r2SCAN predicts that ZnBe2O3 (Cmc21) has a formation energy per atom of -2.5 eV/atom.
HSE06 gives AgAuO2 (C2/m) a computed energy gap of 1.3 eV.
In the lab, LiGaO2 (Pna21) shows a volume of 10.75 Å³/atom (diffraction). r2SCAN gives alpha-lithium gallate a V/N of 9 Å3/atom.
In experiments on RuSi (phase not stated), the formation enthalpy is -0.438 eV/atom (298 K). PBEsol predicts that CsCl-type RuSi (Pm-3m) (compare: structure) has a V_0 (PBEsol) of 12.32 Å3/atom and an E_f (PBEsol) of -0.716 eV/atom.
HSE06 predicts that V2ScNa3O8 (C2/m, no. 12) has a computed energy gap of 4.8 eV.
r2SCAN gives HfNF (P21/m, no. 11) a V/N of 12 Å3/atom.
VASP (PBEsol) predicts that CuGaSe2–27% CuGaS2 solid solution with 10^18 cm⁻³ P doping, grown at 950 °C (Cu share 0.9, anion share 0.5) has a supersaturation in energy terms of -0.162 eV.
r2SCAN+rVV10 predicts that lead scandium antimonate (Fm-3m, no. 225) has a V/N of 13 Å3/atom.
r2SCAN gives a (211)-oriented surface of InCa6SbO2 (Fm-3m, no. 225) a work function of 2.5 eV.
r2SCAN predicts that NbTa4C5 (P63/mmc, no. 194) has a V/N of 11 Å3/atom.
r2SCAN gives HZO (P-4m2, no. 115) an electronic contribution to the dielectric constant from r2SCAN of 4.90.
HSE06 gives NdLuO2Se (Pnnm) (remark: 4f levels left out) a computed E_g^dir of 2.96 eV.
VASP (PBEsol) gives Ga-doped Si with a doping level of 10^19.9 cm⁻³ and a growth temperature of 1200 °C a log10 p (cm^-3) of 19.90, an acceptor binding energy of 0.0362 eV, a log10 of the solid solubility limit in atoms/cm³ of 20.35 and a supersaturation in energy terms of -0.174 eV.
HSE (32% exact exchange) with Kumagai-Oba charge correction predicts that Sn-doped Al31Ga14In3N48 under +2% strain has a depth of the (+1/−1) charge-state transition level of 0.172 eV, a U_eff of -0.166 eV and a photoionisation energy of 1.68 eV.
r2SCAN+rVV10 gives SnPtMgLi (F-43m, no. 216) a computed energy gap of 0.0 eV.
r2SCAN+U predicts that NiCaO3 (R-3, no. 148) has a ρ of 4.36 g/cm3 and a ΔE vs. competing phases of 115 meV per atom.
r2SCAN+rVV10 gives cubic pyrochlore cadmium pyroniobate a net magnetization of 0.0 μ_B/atom.
r2SCAN predicts that SrNi2B2 (I4/mmm) has a net magnetization of 0.0 μ_B/atom.
HSE06, with the vacuum from r2SCAN+rVV10 predicts that a (2-1-12)-oriented surface of TiLaSbO6 (P312, no. 149) (against: Si) has an IP_HSE06 of 8.35 eV and an electron affinity (EA) from the HSE06 hybrid functional of 3.64 eV.
PET-MAD (on structures that it relaxed, not DFT) gives a (10-10)-oriented surface of CaCu5-type Ni5Th a dissociative adsorption barrier of gas-phase N2 (MLIP, on MLIP-relaxed structures) of 0.32 eV and a MLIP activation barrier E_a for dissociation of adsorbed N2 at MLIP-optimized geometries of 1.59 eV.
PBEsol gives MgOsSi (Pnma) a net magnetization of 0.0 μ_B/atom.
HSE06 predicts that CsAsO3 (R-3, no. 148) has a computed energy gap of 4.3 eV.
VASP (LDA) predicts that 60 nm of Ge with 4×10²⁰ cm⁻³ Ga on 1×10¹⁸ cm⁻³ P, after 0.06 s at 700 °C has an electrically active impurity concentration at the surface of 32.6 10¹⁹ cm⁻³.
r2SCAN predicts that the H_i defect in Al7Cu16Dy6 (Fm-3m, no. 225) (remark: 4f moments left out) has a binding energy for single-H insertion of 1.26 eV, a relaxation volume Ω_rel of an interstitial hydrogen atom of -2.6 Å3 and a change in total magnetic moment of the cell on adding one H atom of 0.00 Bohr magnetons.